According to r2SCAN, MoNiCu2 [P4mm] has a mean atomic volume of 12.2 Å³ per atom. At the HSE12 level, Cu2 Mg1 S2 Se1 Si1 Te1 [Cm, No. 8] shows a mean atomic volume of 21.6 Å³ per atom. According to PBEsol, La1 Na2 S4 Y1 [P2/m, No. 10] has a mean atomic volume of 23.4 Å³ per atom. At the PBEsol level, Al1 Ca1 H1 Si1 [P3m1, No. 156] shows a mean atomic volume of 16.7 Å³ per atom. At the r2SCAN level, Co2 La3 Lu1 Sn5 [Cm, No. 8] shows a mean atomic volume of 25.1 Å³ per atom. According to HSE12s, C2 Lu1 Mn2 [Fddd, No. 70] has a mean atomic volume of 10.9 Å³ per atom. According to r2SCAN, Nb4 Si3 Ta1 [I4/mcm, No. 140] has a mean atomic volume of 16.0 Å³ per atom. At the PBEsol level, Cd1 S1 Se2 Te1 Zn3 [Pm, No. 6] shows a mean atomic volume of 24.2 Å³ per atom. At the MACE-MPA-0 (machine-learned potential) level, A-type Ho₂O₃ (remark: not the ground state) shows a mean atomic volume of 13.4 Å³ per atom. Experimentally, Ho2O3 (Ia-3) has a volume of 14.80 Å³/atom (diffraction). According to r2SCAN, Ni6ZnCdO14 [R3] has a mean atomic volume of 10.7 Å³ per atom. At the r²SCAN+D3(BJ) level, WMoSe2Te2 [C2/m] shows a mean atomic volume of 22.9 Å³ per atom. At the HSE06 level, O1 Pb2 Po1 [P4/nmm, No. 129] shows a mean atomic volume of 28.0 Å³ per atom. At the r2SCAN level, ScNi5Al4 [P4/mmm] shows a mean atomic volume of 12.5 Å³ per atom. According to PBEsol, O2 Si1 [C2/m, No. 12] has a mean atomic volume of 8.3 Å³ per atom. Experiment gives O2 Si1 (P3221) a volume of 12.54 Å³/atom (diffraction). At the MACE-MPA-0 (machine-learned potential) level, Mo3 Ta4 [C2/m, No. 12] shows a mean atomic volume of 17.0 Å³ per atom. According to PBEsol, Ga2 Ni4 Sc1 Ta1 [Amm2, No. 38] has a mean atomic volume of 13.6 Å³ per atom. According to LAK, Bi2 O6 Sc1 Y1 [P1, No. 1] has a mean atomic volume of 15.7 Å³ per atom. At the PBEsol level, Ge4 Ti1 V4 Zr1 [P4/m, No. 83] shows a mean atomic volume of 14.9 Å³ per atom. According to r²SCANh+SOC, Hg1 Mg1 Se4 Zn2 [Cm, No. 8] has a mean atomic volume of 25.0 Å³ per atom. At the r2SCAN level, Co4 Cu2 Nb1 Ti3 [Amm2, No. 38] shows a mean atomic volume of 13.2 Å³ per atom. According to HSE06, Br10 Co1 Y6 [P1̄, No. 2] has a mean atomic volume of 32.2 Å³ per atom. According to MACE-MPA-0 (machine-learned potential), S4 Sc5 Si1 [I4/m, No. 87] has a mean atomic volume of 18.1 Å³ per atom. At the r2SCAN level, Ge1 W1 Zr1 [Pnma, No. 62] shows a mean atomic volume of 17.5 Å³ per atom. According to PBEsol, MoIr2Al [P4/mmm] has a mean atomic volume of 14.0 Å³ per atom.